Simulation summary

formula, symmetry, case, functional, remark, result, lab value
Ta4FeZn, #124, "neutral Fe antisite on the Zn site, 24-atom supercell", r2SCAN meta-GGA, -, mean outward NN displacement Δr around the defect -0.069 Å; maximum host-atom displacement 0.095 Å, -
CuGeO3, C2/m, -, MACE-MPA-0+D3(BJ) (machine-learned potential), not the ground state, bulk modulus B_0 43 GPa, CuGeO3 (Pmma): bulk modulus 40 GPa (energy-dispersive synchrotron X-ray diffraction)
VNi3, -, "film, in (10-10) orientation,, ≈8-Å-thick layer", DFT (PBEsol), -, WF 4.85 eV, -
HfSnSe2Te2, #156, "I-for-Te substitution (next to 3 Sn), on 1 of 8 sublattice sites", rev-vdW-DF2, -, average DOS within approximately ±0.4 eV of the Fermi level 0.313 states/eV per atom, -
MnFePt2Ni4, #12, "Zn-for-Fe substitution, on 1 of 4 sublattice sites", r2SCAN+rVV10, doubtful: it includes the strain energy of another functional's geometry, substitution energy -0.49 eV, -
(100) Sc2Cu2In surface, #127, d_slab = 7.1 Å, r2SCAN+D3(BJ)+SOC, doubtful, average DOS within approximately ±0.2 eV of the Fermi level 0.921 states/eV per atom, -
(100) IrRh3 surface, #139, d_slab = 5.7 Å, rev-vdW-DF2, doubtful: it includes the strain energy of another functional's geometry, surface energy per unit area 2.92 J m-2, -
GeCu2O4, #70, -, DFT (PBEsol), -, largest single-site spin moment (m_max) 0.553 μ_B, "GeCu2O4 (I41/amd): ordered moment 0.89 μB (for Cu, roughly, at 2 K, by neutron diffraction, on a powder)"